DFT results

We ran PBEsol on KNbO3 (Pm-3m) (+0.75% biaxial strain in the (001) plane) and found that its volume is 12.8 Å³ per atom. Experimentally, unstrained KNbO3 (P4mm) has a volume of 12.98 Å³/atom (diffraction).
We ran GFN1-xTB (tight binding) on NbMo2WSe8 (Pmm2) (+1.5% biaxial strain in the (010) plane) and found that its volume is 19.4 Å³ per atom.